Computed values

Calculations on VFe (Imma, No. 74) with PET-OMat-S (machine-learned potential) yield an incompressibility of 147 GPa. In the lab, VFe (Pm-3m) shows a bulk modulus of 176 GPa (ultrasonic pulse-echo).

With B3PW91, we obtain for TlFeF₆ (R-3, No. 148) a calculated energy band gap of 4.1 eV.

With PBEsol, we obtain for Sr2LiAgP2 (Pmm2) a cell volume per atom of 22 Å³/atom.

Calculations on Rb₂TeO₂F₄ (I4/m, No. 87) (-0.75% [100] uniaxial strain) with r²SCAN yield a calculated energy band gap of 4.0 eV.

With r²SCAN, we obtain for Ca₂Pt₂Zn (Immm, No. 71) an E_f of -1.0 eV/atom.

With mTASK, we obtain for Ta₂Nb₂SiC₂ (R3m, No. 160) (R3m configuration, 14% heteroatomic pairs) a DOS within ~0.4 eV of EF of 0.530 states/eV per atom.

Calculations on PbPt₂S₃Se₃ (Cm, No. 8) with HSE06 yield a calculated energy band gap of 0.0 eV.

With PBEsol, we obtain for Hf2CS MAX phase (P63/mmc) (-1% biaxial strain in the (0001) plane) a cell volume per atom of 14 Å³/atom.

With LDA, we obtain for Fe₃Pd₅ (Cmmm, No. 65) (spin-polarized, FM) a DOS within ~0.4 eV of EF of 0.988 states/eV per atom, a spin polarization P close to the Fermi level of -59.80 % and a maximum atom-resolved spin moment of 3.001 μB.

Calculations on LuInAl₂O₆ (P4/mmm, No. 123) with TM yield a cell volume per atom of 10 Å³/atom.

With r2SCAN+rVV10, we obtain for Co2Ga2S5 (P63/mmc) (on the lattice of Fe2Ga2S5) a DOS within ~0.4 eV of EF of 0.237 states/eV per atom, a spin polarization P close to the Fermi level of 76.95 % and a maximum atom-resolved spin moment of 1.075 μB.

With PBEsol, we obtain for Y₂MnNi₄As₃ (P-4m2, No. 115) an aggregate shear-wave velocity VS of 2.734 km/s and an elastic-constant Debye temperature TD of 368.1 K.